[r2SCAN+U] ferrous titanate in P-1: average volume per atom = 10.6 A^3/atom [expt.: FeTiO3 (R-3): volume 10.53 Å³/atom (diffraction)]
[DD-r2SCANH] Ca2SiO4 in P-3m1: calculated energy band gap = 7.71 eV
[r2SCAN+rVV10] Au1 O1 Sb1 in C2/c: mass density = 9.92 g cm⁻³, energy above the convex hull of competing phases = 292 meV per atom, cohesion energy = 3.67 eV per atom, D(EF) = 0.18 per eV per atom
[r2SCAN+U] CuO in C2/c: average volume per atom = 9.9 A^3/atom [expt.: CuO (Cc): volume 10.16 Å³/atom (diffraction)]
[r2SCAN] Fe1 Mn2 S3 in I-4m2: ΔEf = -0.91 eV per atom
[r2SCAN+rVV10] Ge2MoO7 in P21: calculated direct band gap = 0.70 eV
[r2SCAN] FeGa2Sn in P4/mmm: mass density = 6.99 g cm⁻³, energy above the convex hull of competing phases = 83 meV per atom, cohesion energy = 3.40 eV per atom, D(EF) = 0.33 per eV per atom
[r2SCAN] Ga15 Ni26 Ta37 in C2/m, non-spin-polarized: average volume per atom = 14.4 A^3/atom
[r2SCAN+U] CrMo2O6 in Pnnm: average volume per atom = 10.9 A^3/atom
[PBEsol+DMFT at 600 K with a fixed double counting] Chevrel phase InMo6Se8 in R-3: magnetic-ion PDOS normalized to the total DOS at the poorer DMFT gap edge (0 when the gap is absent or determined by a wide band) = 0.00 %
[r2SCAN] Ca2 Ni2 O5 in Pbam: bulk modulus = 137 GPa
[r2SCAN] Al7C in P4/mmm: mass density = 2.51 g cm⁻³, energy above the convex hull of competing phases = 320 meV per atom, cohesion energy = 3.84 eV per atom, D(EF) = 0.33 per eV per atom
[r2SCAN] GaAl4N5 in P3m1: net spin moment = 0.00 μ_B/atom
[r2SCAN+rVV10] Hg3AsSe4I in P63mc: modulus of rigidity (G) = 14 GPa, elastic modulus (E) = 36 GPa
[r2SCAN] As1 Pt2 Si1 in P21/m: net spin moment = 0.00 μ_B/atom
[r2SCAN+rVV10] MnVSe3F in C2/m: mass density = 5.24 g cm⁻³, energy above the convex hull of competing phases = 46 meV per atom, cohesion energy = 4.21 eV per atom, D(EF) = 0.32 per eV per atom
[r2SCAN] Ca3 Li1 N3 Ni2 in Cccm: calculated direct band gap = 0.31 eV
[r2SCAN] Cu5 Nb1 O25 Ta4 Ti5 in Pnma: net spin moment = 0.00 μ_B/atom
[SCAN] La2 Mo1 O6 in P-3c1: ΔEf = -3.08 eV per atom
[r2SCAN] Ga1 N6 Ta3 in P-1: net spin moment = 0.00 μ_B/atom
[r2SCAN] Bi1 Ni3 S2 Tl1 in R-3m: calculated energy band gap = 0.00 eV
[r2SCAN] L11 PtAg in R-3m: net spin moment = 0.00 μ_B/atom
[r2SCAN+rVV10] ordered In0.5Al0.5Bi in P3: mass density = 7.25 g cm⁻³, energy above the convex hull of competing phases = 39 meV per atom, cohesion energy = 2.85 eV per atom, D(EF) = 0.20 per eV per atom
[r2SCAN+rVV10] Ag1 Ga1 V2 Zn4 in P4/mmm: mass density = 7.79 g cm⁻³, energy above the convex hull of competing phases = 77 meV per atom, cohesion energy = 2.91 eV per atom, D(EF) = 0.35 per eV per atom